- PdGaSn (space group F-43m): MS-B86bl ΔE$_{f}$ -0.48 eV per atom
- Bi$_{2}$S$_{2}$Se (space group R3m): MACE-MPA-0+D3(BJ) (machine-learned potential) shear modulus (VRH average) 18.67 GPa, polycrystalline Young's modulus (Hill) 48.66 GPa, elastic constant C$_{11}$ 83.01 GPa, elastic constant C$_{12}$ 31.88 GPa, elastic constant C$_{13}$ 30.26 GPa, elastic constant C$_{33}$ 42.32 GPa
- TiMo$_{3}$ (space group Immm): HSE03 average volume per atom 15.4 Å3/atom
- BaSrFe$_{4}$P$_{2}$As$_{2}$ (space group Amm2): TPSS electronic DOS in a window of about ±0.4 eV centered on the Fermi energy 0.697 states/eV per atom
- FeNbF$_{6}$ (space group Fm-3m), +0.5% (001) biaxial strain: GGA-PBEsol min. optical phonon freq. at Γ (imag. as negative) 44.25 cm^-1
- Sr$_{2}$SCl$_{2}$ (space group P-3m1): HSE06+D3 (remark: without LO-TO splitting) ω$_{max}$(Γ) 236 cm^-1
- InGa$_{2}$AlSb$_{4}$ (space group P-42m): DD-RSH-CAM calculated minimum direct energy gap 0.712 eV
- WP$_{2}$ (space group Cmc2$_{1}$), -1% (100) biaxial strain: GGA-PBEsol (remark: without LO-TO splitting) ω$_{max}$(Γ) 553 cm^-1 [lab value: unstrained WP2 (Cmc21): highest zone-centre phonon = 550 cm⁻¹ (single crystal, Raman scattering)]
- SrPd$_{4}$Ag (space group F-43m): GGA-PBEsol electronic DOS in a window of about ±0.2 eV centered on the Fermi energy 0.641 states/eV per atom, shear modulus (VRH average) 40.85 GPa, polycrystalline Young's modulus (Hill) 110.1 GPa, elastic constant C$_{11}$ 165.8 GPa, elastic constant C$_{12}$ 97.00 GPa, elastic constant C$_{44}$ 45.81 GPa
- InSb-IV (space group Cmcm): HSE12s average volume per atom 28.1 Å3/atom [lab value: InSb (F-43m): volume = 33.98 Å³/atom (diffraction)]
- CaMg$_{2}$As$_{2}$ (space group P-3m1): PBEsol+D3(BJ) (remark: doubtful: it includes the strain energy of another functional's geometry) ΔE$_{f}$ -0.94 eV per atom
- Li2TlPO4 (space group I-42m), -1.5% uniaxial strain along [100], other dimensions held: HSE06+BSE binding energy E$_{b}$ of the lowest-energy direct exciton 0.566 eV, optical gap (lowest bright exciton) 3.914 eV, BSE refractive index at 589 nm 2.141
- InSc$_{3}$O$_{6}$ (space group R-3): r²SCAN calculated minimum direct energy gap 4.834 eV
- Zn$_{2}$PbSiN$_{4}$ (space group Pm): PET-OMAD-S (machine-learned potential) shear modulus (VRH average) 54.90 GPa, polycrystalline Young's modulus (Hill) 144.5 GPa, Hill-averaged Poisson ratio 0.316, polycrystalline longitudinal sound velocity 5.403 km/s, v$_{t}$ (polycrystal) 2.801 km/s, θ$_{D}$ from elastic constants 402.0 K
- YMnCoGe$_{2}$ (space group F222): PBEsol+DMFT calculated energy band gap 0.00 eV
- Pb2SeTe (space group P-3m1): r²SCAN ρ$_{calc}$ 6.505 g cm⁻³, average nearest-neighbour interatomic distance 3.081 Å, lattice parameter a 5.354 Å, c-axis length 12.77 Å, average of the 4 shortest interatomic distances from the Pb site 3.089 Å